First-principles data

compound; symmetry; system; functional; remark; result; experiment
NiTaF6; Fm-3m; -; mBEEF; -; "electronic DOS in a window of about ±0.2 eV centered on the Fermi energy 2.317 states/eV per atom; spin polarisation near the Fermi level -22.56 %; largest atomic spin magnetic moment 1.444 Bohr magnetons"; -
Zn3Pb2S3Te2; R3m, no. 160; -; LDA; -; electronic DOS in a window of about ±0.2 eV centered on the Fermi energy 0.143 states/eV per atom; -
Mn4Fe; I4/m, no. 87; -; optB88-vdW; "not the ground state; doubtful"; electronic DOS in a window of about ±0.2 eV centered on the Fermi energy 1.626 states/eV per atom; -
RuIr; Pm-3m, no. 221; -; r2SCAN; -; "electronic DOS in a window of about ±0.2 eV centered on the Fermi energy 1.133 states/eV per atom; ⟨vF⟩ 5.723 10⁵ m/s; spin polarisation near the Fermi level -24.43 %; largest atomic spin magnetic moment 1.426 Bohr magnetons"; -
Al3Ag2Sr; P6/mmm, no. 191; -; HISS; -; "electronic DOS in a window of about ±0.2 eV centered on the Fermi energy 0.243 states/eV per atom; VRH shear modulus G 52.86 GPa; E_Hill 127.3 GPa; C11 135.8 GPa; C12 37.50 GPa; C13 35.51 GPa"; -
CaF2-type NiSi2; -; +2% isotropic strain within the (001) plane; MS-PBEl; -; "electronic DOS in a window of about ±0.2 eV centered on the Fermi energy 0.291 states/eV per atom; ⟨vF⟩ 6.498 10⁵ m/s; free-carrier plasma energy averaged over all directions 5.506 eV; free-carrier plasma energy in the ab plane 5.639 eV; Drude plasma energy ħω_p along the c axis 5.228 eV; orientation-averaged ρλ product 13.17 10⁻¹⁶ Ω m²"; unstrained NiSi2 (Fm-3m): plasma energy = 4.6 eV
AlCo2Ge2; P-3m1, no. 164; lattice fixed to that of Co2AlSi2; OFR2; -; electronic DOS in a window of about ±0.2 eV centered on the Fermi energy 0.312 states/eV per atom; -
Pd2Te2SeS; Pm; -; AM05; -; electronic DOS in a window of about ±0.2 eV centered on the Fermi energy 0.444 states/eV per atom; -
ordered TaGe0.5Si1.5; C2, no. 5; -; SG4; -; electronic DOS in a window of about ±0.2 eV centered on the Fermi energy 0.284 states/eV per atom; -
Pd3In2Ge; P6/mmm; -; r2SCAN; -; electronic DOS in a window of about ±0.2 eV centered on the Fermi energy 0.516 states/eV per atom; -
C11b PdTi2; -; -; LDA; -; "electronic DOS in a window of about ±0.2 eV centered on the Fermi energy 0.614 states/eV per atom; ⟨vF⟩ 4.151 10⁵ m/s"; -
NbIr; P4/mmm; -0.8% biaxial strain in the (110) plane; vdW-DF-cx; -; "electronic DOS in a window of about ±0.2 eV centered on the Fermi energy 0.796 states/eV per atom; ⟨vF⟩ 6.235 10⁵ m/s; E(ε) − E(0) 2.300 meV per atom; half-trace of the in-plane stress tensor (compression negative) -2.642 GPa"; -
L12 ScIr3; Pm-3m; -; PBEsol; -; "electronic DOS in a window of about ±0.2 eV centered on the Fermi energy 1.032 states/eV per atom; ⟨vF⟩ 4.042 10⁵ m/s; VRH shear modulus G 129.9 GPa; E_Hill 336.5 GPa; C11 374.5 GPa; C12 223.9 GPa"; -
BaCuGe3; I4mm; -; rev-vdW-DF2; -; electronic DOS in a window of about ±0.2 eV centered on the Fermi energy 0.270 states/eV per atom; -
NbPt2; Immm; -0.8% biaxial strain in the (001) plane; r2SCAN+SOC; -; "electronic DOS in a window of about ±0.2 eV centered on the Fermi energy 0.507 states/eV per atom; ⟨vF⟩ 6.304 10⁵ m/s; E(ε) − E(0) 3.130 meV per atom; half-trace of the in-plane stress tensor (compression negative) -4.033 GPa"; -
Al4CuIr2Ag; P4mm, no. 99; -; vdW-DF-C09; -; electronic DOS in a window of about ±0.2 eV centered on the Fermi energy 0.261 states/eV per atom; -
GaZnAgSr; R3m, no. 160; -; r2SCAN+rVV10; -; "electronic DOS in a window of about ±0.2 eV centered on the Fermi energy 0.451 states/eV per atom; ⟨vF⟩ 6.107 10⁵ m/s"; -
Nb3W2TiC3; R3, no. 146; -; r2SCAN+SOC; -; electronic DOS in a window of about ±0.2 eV centered on the Fermi energy 0.412 states/eV per atom; -
CuLuSi; P63mc, no. 186; under biaxial strain of +3% in the (0001) plane, other dimensions fixed; r2SCAN+SOC; -; "electronic DOS in a window of about ±0.2 eV centered on the Fermi energy 0.149 states/eV per atom; E(ε) − E(0) 26.07 meV per atom; half-trace of the in-plane stress tensor (compression negative) 7.598 GPa"; -
Ba2SrCd2; P-3m1; -; PBEsol; -; "electronic DOS in a window of about ±0.2 eV centered on the Fermi energy 1.202 states/eV per atom; VRH shear modulus G 9.08 GPa; E_Hill 23.16 GPa; C11 28.37 GPa; C12 13.58 GPa; C13 10.55 GPa"; -
HgMn3STe3; Amm2; -; vdW-DF2; not the ground state; "electronic DOS in a window of about ±0.2 eV centered on the Fermi energy 0.371 states/eV per atom; spin polarisation near the Fermi level -11.51 %; largest atomic spin magnetic moment 4.226 Bohr magnetons"; -
InAl4N2As3; R3m; -; LDA; -; electronic DOS in a window of about ±0.2 eV centered on the Fermi energy 0.086 states/eV per atom; -
HgZnPt2Hf2; C2/m, no. 12; +0.8% isotropic strain within the (001) plane; optB86b-vdW; -; electronic DOS in a window of about ±0.2 eV centered on the Fermi energy 0.406 states/eV per atom; -
CuSrGe; P-6m2, no. 187; -; mBEEF; -; "electronic DOS in a window of about ±0.2 eV centered on the Fermi energy 0.517 states/eV per atom; ⟨vF⟩ 5.606 10⁵ m/s"; -